[hybrid DFT (HSE06)] LiAlTe2 [I-42d]: theoretical minimum direct band gap = 3.09 eV, theoretical electronic band gap Eg with SOC included = 2.85 eV
[r2SCANh] hexagonal GaYO3 [No. 185]: theoretical minimum direct band gap = 4.58 eV, theoretical electronic band gap Eg with SOC included = 4.58 eV, volumetric mass density = 5.62 g/cm^3, ΔE vs. competing phases = 41 meV per atom
[hybrid DFT (HSE06)] ZnMg3O4 [No. 139]: theoretical minimum direct band gap = 5.57 eV
[r2SCANh] Mo3ThRb2O12 [No. 15]: theoretical minimum direct band gap = 4.91 eV, theoretical electronic band gap Eg with SOC included = 4.90 eV, volumetric mass density = 4.95 g/cm^3, ΔE vs. competing phases = -6 meV per atom [expt.: Mo3ThRb2O12 (monoclinic): density 4.99 g/cm³ (single crystal)]
[hybrid DFT (HSE06)] NaCaSiO4H [No. 4]: theoretical minimum direct band gap = 6.29 eV
[hybrid DFT (HSE06)] AgP3S6 [No. 13]: theoretical minimum direct band gap = 2.73 eV
[hybrid DFT (HSE06)] Ti4K2O9 [No. 12]: theoretical minimum direct band gap = 4.88 eV [expt.: band gap 3.54 eV (optical absorption edge)]
[PBE0] zircon (ZrSiO4): theoretical minimum direct band gap = 7.56 eV, volumetric mass density = 4.66 g/cm^3, ΔE vs. competing phases = -22 meV per atom [expt.: density 4.6 g/cm³ (zircon, 298 K)]
[hybrid DFT (HSE06)] Bi2SiO5 [Cmc21]: theoretical minimum direct band gap = 4.02 eV, theoretical electronic band gap Eg with SOC included = 3.69 eV
[hybrid DFT (HSE06)] InZn2AgS4 [No. 82]: theoretical minimum direct band gap = 2.14 eV
[hybrid DFT (HSE06)] MoTaCa2O6 [No. 11]: theoretical minimum direct band gap = 2.29 eV, theoretical electronic band gap Eg with SOC included = 2.12 eV
[hybrid DFT (HSE06)] Cu2MgSnTe4 [I-42m]: theoretical minimum direct band gap = 0.91 eV